We ran r2SCAN meta-GGA on HfZr3Ti2N6 [Cm] and found that its mean atomic volume is 11.2 Å^3/atom.
We ran DFT-LDA on diamond cubic Si and found that its mean atomic volume is 19.9 Å^3/atom. Experimentally, it has a volume of 20.02 Å³/atom (298 K, diffraction).
We ran PBE+SOC on Pb3C2Ge [P3m1] and found that its mean atomic volume is 23.5 Å^3/atom.
We ran MACE-MPA-0 (machine-learned potential) on monoclinic HfTiGe2O8 [Pm] (remark: doubtful) and found that its mean atomic volume is 17.3 Å^3/atom.
We ran DFT (PBEsol) on tetragonal RbFeH4 [P4/mmm] (remark: not the ground state) and found that its mean atomic volume is 11.0 Å^3/atom.
We ran PBE+D3(BJ) on rhombohedral In2Sb2SeTe5 [R3m] and found that its mean atomic volume is 30.0 Å^3/atom.
When RhCo [P-3m1] (-1% uniaxial strain along [11-20]) is calculated with DFT (PBE), the mean atomic volume is 12.7 Å^3/atom.
When rhombohedral Pb2HfZrO6 [R3m] (uniaxial strain ∥ [11-20]: +1%) is calculated with MACE-MPA-0 (machine-learned potential), the mean atomic volume is 15.1 Å^3/atom.
We ran r2SCAN meta-GGA on cubic LaBiAl2O6 [Fm-3m] and found that its mean atomic volume is 10.7 Å^3/atom.
We ran MACE-MPA-0 (machine-learned potential) on trigonal InAlPBi [P3m1] and found that its mean atomic volume is 28.3 Å^3/atom.
We ran PET-OMat-S (machine-learned potential) on orthorhombic Ta2O5 [Pmm2] (+1% isotropic strain within the (001) plane) and found that its mean atomic volume is 13.0 Å^3/atom. In experiments on unstrained Ta2O5 (Pmmm), the volume is 12.73 Å³/atom (diffraction).
We ran rev-vdW-DF2 on TlSbPF [R3m] (+0.75% uniaxial strain along [1-100]) and found that its mean atomic volume is 23.8 Å^3/atom.
When tetragonal NiZrP2 [P4/nmm] is calculated with SevenNet-0 (machine-learned potential), the mean atomic volume is 14.7 Å^3/atom.
When HgSiO3 [C2/m] (at 4 GPa) is calculated with MACE-MPA-0 (machine-learned potential), the mean atomic volume is 11.6 Å^3/atom.
We ran GFN1-xTB (tight binding) on trigonal Ge3C [P3m1] (-1.2% isotropic strain within the (10-10) plane) and found that its mean atomic volume is 18.2 Å^3/atom.
When Lu2ScCd9 [P-3m1] is calculated with PET-MAD-S 1.6 (machine-learned potential), the mean atomic volume is 22.2 Å^3/atom.